Calculated properties

rev-vdW-DF2 predicts that Ti2AlC MAX phase (#194) has a volume of 13.9 Å³/atom.

r²SCAN gives In4NP3 (#160) (+3% biaxial strain in the (0001) plane) a volume of 24.1 Å³/atom.

GGA-PBEsol gives AgSnF6 (#2) (remark: doubtful) a volume of 15.4 Å³/atom. Experiment gives it a volume of 14.73 Å³/atom (diffraction).

vdW-DF3-opt2 predicts that CsAuHgTe2 (Cmme) has a volume of 36.6 Å³/atom.

GGA-PBEsol gives ZrNiSi4 (R-3m) a volume of 15.4 Å³/atom.

SevenNet-l3i5 (machine-learned potential) gives In4GaAs4Sb (R3m) a volume of 29.8 Å³/atom.

DFT-LDA gives CsLiCdS2 (P3m1) a volume of 24.2 Å³/atom.

PET-MAD-S 1.6 (machine-learned potential) gives Sr2Sn (#225) a volume of 43.1 Å³/atom. In experiments on Sr2Sn (Pnma), the volume is 37.95 Å³/atom (diffraction).

MACE-MPA-0 (machine-learned potential) gives Ti3Mo3Al2 (#25) a volume of 15.7 Å³/atom.

MACE-MPA-0 (machine-learned potential) predicts that Ti6Al3C2N (#8) has a volume of 13.6 Å³/atom.

rMS-RPBEl predicts that HfPtPdCu (#119) (+0.8% biaxial strain in the (001) plane) has a volume of 15.3 Å³/atom.

DFT-LDA predicts that GaAlTeS2 (#36) has a volume of 22.0 Å³/atom.